Computed values

At the r²SCAN level, Co$_3$Y [R$\bar{3}$m] (+2.4% uniaxial deformation along [0001]) shows a magnetization M of 0.99 Bohr magnetons per atom. Measurements on unstrained Co3Y (R-3m) find a saturation moment per atom of 0.3125 μB (polycrystal, 4.2 K, magnetisation isotherms to 10 T).
According to LDA+U, rock-salt CuO has an electronic DOS in a window of about ±0.2 eV centered on the Fermi energy of 0.629 states/eV per atom, an average Fermi velocity of 5.269 10⁵ m/s, a shear modulus (VRH average) of 33.72 GPa, an isotropic Young's modulus in the Voigt–Reuss–Hill (VRH) scheme of 96.38 GPa, a stiffness matrix element C11 of 245.8 GPa and a stiffness matrix element C12 of 217.1 GPa. Experiment gives CuO (C2/c) a shear modulus of 47 GPa (polycrystal, measured elastic data extrapolated to full density) and a Young's modulus of 125 GPa (polycrystal, measured elastic data extrapolated to full density).
At the r2SCAN-L level, Au$_3$GeS$_4$ [Pmn2$_1$] (remark: doubtful: it includes the strain energy of another functional's geometry) shows an E$_{form}$ of -0.04 eV atom⁻¹.
According to GGA-PBEsol, Al$_2$Ti$_6$C [Fm$\bar{3}$m] has a magnetization M of 0.21 Bohr magnetons per atom.
According to DFT-LDA, H$_3$CdSCl$_3$ [Pm] (remark: doubtful: it relaxed to a cell whose proportions differ from the given one's by over 8%) has a cell volume per atom of 16.7 Å^3/atom.
At the N12-SX level, ZnSiO3 [Pnma] shows an E$_{onset}$ (α = 10 μm⁻¹) of 7.451 eV, a 589 nm reflectivity of 8.494 %, a refractive index at 589 nm of 1.823, an imaginary part of the refractive index at 589 nm of 0.000, a refractive index at 193 nm of 2.038 and an imaginary part of the refractive index at 193 nm of 0.002. Measurements on ZnSiO3 (amorphous) find a refractive index of 1.65 (at 589 nm).
At the r²SCAN level, AlGa$_2$In$_2$Sb$_5$ [C222$_1$] (ε$_{biax}$ = -0.5% in the (001) plane) shows a cell volume per atom of 31.3 Å^3/atom.
According to DFT-LDA, AsO$_2$ [Im$\bar{3}$m] has an electronic DOS in a window of about ±0.4 eV centered on the Fermi energy of 0.480 states/eV per atom.
At the GGA-PBEsol level, Pb$_2$Si$_5$C$_4$Ge$_3$ [R3m] (1 GPa) shows an electronic DOS in a window of about ±0.4 eV centered on the Fermi energy of 0.230 states/eV per atom.
According to HSE, GaKSiS$_4$ [I$\bar{4}$] has an E$_{form}$ of -0.95 eV atom⁻¹.
At the r²SCAN level, Ga$_2$Pt$_2$La [P4/nmm] shows an electronic DOS in a window of about ±0.2 eV centered on the Fermi energy of 0.684 states/eV per atom.
At the SevenNet-0 (machine-learned potential) level, Ruddlesden-Popper HfSr$_2$O$_4$ shows a cell volume per atom of 15.5 Å^3/atom.
At the GGA-PBEsol level, Sn$_2$MoNb$_5$ [P$\bar{4}$m2] shows an E$_{form}$ of -0.22 eV atom⁻¹.
At the SevenNet-l3i5 (machine-learned potential) level, BiIn$_2$Cu$_2$Co$_2$Sb [P1] shows a cell volume per atom of 17.8 Å^3/atom.
At the r2SCAN+rVV10 level, VWSSe$_3$ [P3m1] shows a cell volume per atom of 19.7 Å^3/atom.
At the r²SCAN level, Al$_2$InP$_3$ [C2/m] (1 GPa) (remark: doubtful) shows a hole effective mass (harmonic mean over directions) of 0.364 m₀.
At the HSE level, Ga$_3$Al$_3$AgSr [P4mm] (ε$_{biax}$ = -0.5% in the (100) plane) (remark: doubtful) shows an electronic DOS in a window of about ±0.2 eV centered on the Fermi energy of 0.235 states/eV per atom.
At the vdW-DF-cx level, Cd$_3$PdPt$_2$LaCa$_2$ [Amm2] shows an electronic DOS in a window of about ±0.2 eV centered on the Fermi energy of 0.487 states/eV per atom.
At the PBEsol+DMFT level, Fe$_2$S$_3$N [C2/m] (C2/m ordered phase, 50% dissimilar pairs) shows a largest long-lived d-shell local moment in the paramagnetic state of 0.327 μ_B, a largest unscreened (instantaneous) d-shell local moment of 1.608 μ_B and a quasiparticle mass enhancement of 1.507.
According to PBEsol+DMFT, IrMo$_2$O$_6$ [P$\bar{3}$m1] (7.5 GPa) (remark: not the ground state) has a largest long-lived d-shell local moment in the paramagnetic state of 1.837 μ_B and a largest unscreened (instantaneous) d-shell local moment of 2.174 μ_B.
According to PET-OMat-S (machine-learned potential), Ir$_2$FeHf$_3$ [P4/mmm] has a cell volume per atom of 17.0 Å^3/atom.
According to DFT-LDA, TlLaSe$_2$ [R$\bar{3}$m] has a conduction-band effective mass of 0.95 m₀.
According to GGA-PBEsol, B2 CoSi ((111)-layered antiferromagnetic order) has a cell volume per atom of 10.5 Å^3/atom.
At the HSE06+D3(BJ) level, V2SnPt2Se10 [Cm] shows a calculated band gap E$_g$ of 0.00 eV.